{"compound": "fluorite-type H2Lu", "system": "+0.5% (111) biaxial strain", "measured": "unstrained H2Lu (Fm-3m): highest zone-centre phonon 1200 cm⁻¹ (powder, Raman spectroscopy)", "method": "DFT (PBE)", "remark": "without LO-TO splitting", "maximum zone-center phonon frequency (no LO-TO splitting) [cm-1]": 1173}
{"compound": "O3SrZr", "space_group": "Imma, orthorhombic", "system": "keeping the SrRuO3 lattice", "method": "HSE06 hybrid DFT", "computed band-gap energy [eV]": 5.47}
{"compound": "NaH", "space_group": "Fm-3m", "system": "-1.2% uniaxial strain along [001]", "method": "HSE06@PBE", "computed band-gap energy [eV]": 4.86}
{"compound": "GeSi3Sn2", "space_group": "Imm2, orthorhombic", "method": "r2SCAN meta-GGA", "formation enthalpy [eV/atom]": 0.13}
{"compound": "2H-Ag", "measured": "volume 17.81 Å³/atom (diffraction)", "method": "SCC-DFTB (tight binding)", "volume per atom [A^3/atom]": 19.3}
{"compound": "CaO6SrTi2", "space_group": "I-42m, tetragonal", "system": "-1.5% (001) biaxial strain", "method": "DFT (PBEsol)", "remark": "doubtful", "harmonic mean of the directional hole effective masses [m0]": 1.039}
{"compound": "BInP2", "space_group": "R3m, rhombohedral", "system": "-2.4% (0001) biaxial strain", "method": "DFT (PBE)", "length of lattice vector a [Å]": 3.594, "unit cell dimension c [Å]": 19.16, "volumetric mass density [g/cc]": 4.360, "mean NN distance [Å]": 2.122, "min. P–1NN distance [Å]": 1.941, "distance from phosphorus to the furthest atom in its first coordination sphere [Å]": 2.161}
{"compound": "In2GaP3", "space_group": "P3m1", "system": "on the lattice of In2GaAs3", "method": "PET-MAD-S 1.6 (machine-learned potential)", "C44 [GPa]": 30.90}
{"compound": "In2GaAlN4", "space_group": "P3m1", "system": "+0.5% biaxial strain in the (11-20) plane", "method": "GFN1-xTB (tight binding)", "volume per atom [A^3/atom]": 15.0}
{"compound": "AlGaP2", "space_group": "R3m, rhombohedral", "system": "ε_[1-100] = +3%, uniaxial", "method": "PBE+SOC", "harmonic mean of the directional hole effective masses [m0]": 0.266}
{"compound": "ferroelectric orthorhombic O2Zr", "system": "ε_[001] = -1.6%, uniaxial", "measured": "unstrained O2Zr (Pca21): volume 11.28 Å³/atom (diffraction)", "method": "DFT (PBE)", "volume per atom [A^3/atom]": 11.5}
{"compound": "Ge2MgO6Zn", "space_group": "R3, rhombohedral", "method": "DFT (PBEsol)", "lowest zone-center optical phonon frequency (negative if imaginary) [cm-1]": 130.6}